First-principles data

[DFT (PBEsol)] TiWZn4 (space group F-43m, #216) (remark: without LO-TO splitting): highest Γ-point phonon frequency = 365 cm^-1
[DFT (r2SCAN)] CaMgBiH (space group P4/nmm, #129): formation energy = -0.64 eV atom⁻¹
[DFT (PBEsol)] ordered Mg0.5Zn0.5O (space group P-6m2, #187), +3% equibiaxial strain in (10-10): E_strained − E_unstrained = 9.149 meV/atom, mean in-plane normal stress in the tension-positive convention = 4.606 GPa
[hybrid DFT (HSE06)] AlInGa4P4Sb2 (space group C2, #5): atomic volume = 23.9 Å^3/atom
[DFT (PBEsol)] In3N2P (space group I-4m2): wavenumber of the lowest-lying optical phonon at the Brillouin zone centre (negative if imaginary) = 70.19 cm^-1
[BEEF-vdW] RbY2CsS4 (space group P-6m2): electron band mass = 0.59 m_e
[optB88-vdW] ordered Cd0.5Mg0.5S (space group Pmn2_1, #31), uniaxial strain ε = -2.4% along [001]: atomic volume = 24.1 Å^3/atom
[EAM (force field)] MgZr3 (space group I4/mmm, #139), +1.5% biaxial (001) strain at constant perpendicular cell length: wavenumber of the lowest-lying optical phonon at the Brillouin zone centre (negative if imaginary) = 125.4 cm^-1
[DFT (LDA)] MoRu2Co (space group P4/mmm, #123): DOS within ~0.2 eV of EF = 0.864 states/eV per atom, ⟨vF⟩ = 4.250 10⁵ m/s
[DD-RSH-CAM] Pb2TeBr2 (space group R-3m, #166), cell parameters taken from Pb2TeI2: calculated band gap = 2.68 eV
[AM05] KScTi2O6 (space group Imm2): calculated band gap = 2.28 eV
[DFT (PBEsol)] Ti2Pd2GeSi (space group R3m), +2.4% biaxial strain in the (0001) plane (remark: doubtful): static k value = 27.2
[rMS-RPBEl] AlAg2InO4 (space group P-3m1, #164): formation energy = -1.28 eV atom⁻¹
[hybrid DFT (HSE06)] Ti3Mo (space group Immm, #71): atomic volume = 16.6 Å^3/atom
[r2SCAN+D3(BJ)] Rb2TeO3 (space group P321): atomic volume = 22.4 Å^3/atom [experiment: Rb2TeO3 (C2/m): volume = 22.73 Å³/atom (diffraction)]
[DFT (r2SCAN)] InAu2ZnGa (space group P3m1, #156): formation energy = -0.19 eV atom⁻¹